Simulation summary

At the rigid-ion Morse (force field) level, SiO2 (110) (space group No. 82) (12.5 Å thick layer) (remark: doubtful) shows a surface energy σ of 1.78 J m⁻². In the lab, SiO2 (phase not stated) shows a mean surface energy of 0.287 J/m² (surface free energy in vacuo).
At the PBEsol level, NiO (space group No. 166) shows a largest local magnetic moment (spin contribution) of 1.290 μB. As measured, it has an ordered moment of 2 μB (rhombohedral, for Ni, neutron diffraction).
At the PW91 level, the (001) surface of InTe (space group Fm-3m) (12.6 Å film) (remark: doubtful: it includes the strain energy of another functional's geometry) shows a surface energy σ of 0.16 J m⁻².
According to PBEsol, NiAs-type FeTe (11-20) (8.0 Å thick layer) has a workfunction of 4.57 eV. In the lab, FeTe (P4/nmm) shows a work function of 4.43 eV (film, 10 layers, (001) face, UPS).
According to PBEsol, TlGaSe2 (space group No. 140) has a frequency of the highest optical mode at Γ in the computed cell of 268.1 cm-1.
According to r²SCAN+rVV10, the (110) surface of LiMg2Ag (space group Fm-3m) (9.4 Å film) (remark: doubtful: it includes the strain energy of another functional's geometry) has a surface energy σ of 0.99 J m⁻².
At the LDA level, Sb substituting for Te (next to 3 Mo) in WMoTe4 (space group P-6m2) (1 in 16) (remark: doubtful: it includes the strain energy of another functional's geometry) shows an energy of substitution of 1.12 eV.
According to PBEsol, PbSiGe2 (space group No. 156) has a density of states within about 0.4 eV of the Fermi energy of 0.170 states/eV per atom.
According to MACE-MPA-0 (machine-learned potential), the point defect Sb_Al^{0} (next to 1 As and 3 Sb) in ordered AlAs0.5Sb0.5 (space group No. 160) (vs. pure elements, 28 atoms/cell) has an energy of formation of 1.40 eV.
At the PBE level, HgZn2SeTe2 (11-20) (space group No. 156) (4.3 Å thick layer) (remark: doubtful: it includes the strain energy of another functional's geometry) shows a surface energy σ of 0.18 J m⁻².
According to PBE, the point defect V_Al^{0} in ordered Sc0.75Al0.25N (space group No. 65) (vs. pure elements, 32 atoms/cell) (remark: doubtful: it includes the strain energy of another functional's geometry) has an energy of formation of 7.46 eV.
At the r2SCAN level, HfMoAs2 (space group No. 44) (remark: doubtful: the average over energy may be far from the value at the Fermi level itself, and can even change the other way) shows a density of states within about 0.4 eV of the Fermi energy of 0.235 states/eV per atom.
At the HSE06@PBE level, Li2BiNbO6 (space group No. 148) shows a calculated energy gap of 2.71 eV.
At the PBEsol level, zinc-blende Sn0.5Ge0.5 (110) (slab thickness 8.8 Å, H-passivated) shows a calculated energy gap of 0.57 eV.
According to LDA, an atomically thin sheet of TlGaSeTe (space group No. 186) (2L) has a density of states within about 0.2 eV of the Fermi energy of 0.115 states/eV per atom.
At the PBEsol+D3(BJ) level, Bi substituting for Si (site 2 of 2) in GeSi3O8 (space group P2/m) (1 in 12) shows a total magnetization of the cell of 1 μB and a largest local magnetic moment (spin contribution) of 0.244 μB.
According to PBEsol, vanadium on the Cr site in Cr3Ge (space group No. 223) (4.17% V doping) has a density of states within about 0.4 eV of the Fermi energy of 0.729 states/eV per atom.
According to PET-OMAD-S (machine-learned potential), the (110) surface of zinc-blende InSb (space group F-43m) (6.9 Å film) has a surface energy σ of 0.43 J m⁻².
At the PBEsol level, a (100) film of Zr4PtZn (about 11 Å thick ({001} on the underlying tetragonal axes)) shows a unit-cell parameter a of 3.311 angstrom, a b-axis length of 6.522 angstrom, an average nearest-neighbour interatomic distance of 2.776 angstrom and a z_max − z_min of the atomic positions of 8.953 angstrom.
At the PBE level, the (110) surface of W2MoGe2Si4 (space group Imm2) (9.3 Å film) shows a density of states within about 0.2 eV of the Fermi energy of 0.493 states/eV per atom.
According to r2SCAN, Li substituting for Mg in MgZn3O4 (space group P3m1) (1 in 4) has a calculated largest energy gap near the Fermi level of 1.909 eV and a calculated E_LUMO − E_HOMO of 0.000 eV. Measurements on MgZn3O4 (alloy, P63mc) find a band gap of 3.83 eV (film, optical absorption).
According to PBEsol, As substituting for S (site 2 of 3) in Cd5ZnS5Se (space group P2) (1 in 10) has a unit-cell parameter a of 5.729 angstrom, a b-axis length of 5.731 angstrom, a lattice constant c of 9.342 angstrom, a mean dopant-site bond length (CN = 4) of 2.574 angstrom and a change in average atomic volume of 0.809 %.
At the r²SCAN+rVV10 level, HfNbS4 (space group P-3m1) shows a density of states within about 0.4 eV of the Fermi energy of 0.329 states/eV per atom.
At the PET-OMat-S (machine-learned potential) level, the point defect Ta_Mo (site 3 of 3) in W2Mo5 (space group No. 12) (1 out of 20) shows an energy of substitution of -0.53 eV.
According to HSE06, zinc-blende BP (110) (space group No. 216) (19.2 Å thick layer) has a CBM depth below vacuum of 4.81 eV.
At the PET-MAD-S 1.6+D3(BJ) (machine-learned potential) level, Mg4S2TeSe (space group Pm) shows a G_VRH of 17.51 GPa, an E_Hill of 46.98 GPa, a frequency of the highest optical mode at Γ in the computed cell of 372.6 cm-1, a Poisson's ratio (Hill) of 0.342, a longitudinal wave velocity of the polycrystalline aggregate of 4.944 km s⁻¹ and a transverse sound velocity vt of the polycrystalline aggregate of 2.423 km s⁻¹.
According to r2SCAN, a (001)-cut slab of Cu (approximately 7 Å thick, with Co on the outermost Cu sites) has a net spin moment of 0.95 μB per atom.
At the PBE level, ordered MgS0.6Se0.4 (11-20) (space group No. 160) (4.1 Å thick layer) shows an average nearest-neighbour interatomic distance of 2.408 angstrom, a vertical distance between the film's topmost and bottommost nuclei of 2.271 angstrom and a closest atom–atom distance of 2.350 angstrom.
At the PBE level, the (110) surface of SnSiO4 (space group I41/amd) (7.0 Å film) shows a surface energy σ of 0.96 J m⁻².
At the LAK level, HfGeSi2O8 (space group No. 47) shows a calculated energy gap of 2.48 eV.
At the PBEsol level, Li2PNbS6 (space group No. 146) (remark: doubtful: it includes the strain energy of another functional's geometry) shows an E_form of -0.64 eV per atom.
According to PBE, a neutral Sn vacancy in ZnSnBi2 (space group R3m) (28-atom cell) has an average outward movement of the atoms coordinating the defect site of -0.657 angstrom and a maximum host-atom displacement of 1.236 angstrom.